GGA-PBE run on Sc3TiN4 (Pm-3m), [111] axis strained by +3%, remaining dimensions unchanged finished: DOS within ~0.2 eV of E_F = 0.169 states/eV per atom
GGA-PBE run on CuPt-ordered InGaSb2 (R3m) finished: energy relative to the P-4m2 ordering = 5.634 meV atom⁻¹
Stillinger-Weber (force field) run on ordered ZnSe0.4Te0.6 (R3m) finished: mean atomic volume = 26.1 A^3/atom
PET-MAD-S 1.6+D3(BJ) (machine-learned potential) run on Mg5Zn3Se6Te2 (P1), P1 configuration, 50% heteroatomic pairs finished: mean atomic volume = 26.1 A^3/atom
GGA-PBEsol run on In2Au2O3S3 (C2), ε_biax = +1% in the (100) plane finished: mean atomic volume = 17.7 A^3/atom
GGA-PBEsol run on MnFe5 (P-3m1), ε_biax = +1.5% in the (0001) plane (remark: doubtful) finished: ΔE vs. the undeformed cell = 7.088 meV atom⁻¹
GGA-PBEsol run on SrCaCo2O5 (Pmmm), ε_biax = -1.6% in the (001) plane finished: magnetic moment per atom = 0.55 μ_B/atom
HSE06@PBE run on perovskite barium zirconium sulfide, ε_biax = -1.5% in the (010) plane finished: calculated direct gap E_g,dir = 2.036 eV [lab value: unstrained BaZrS3 (distorted perovskite, Pnma): band gap 1.85 eV (ceramic, optical measurement)]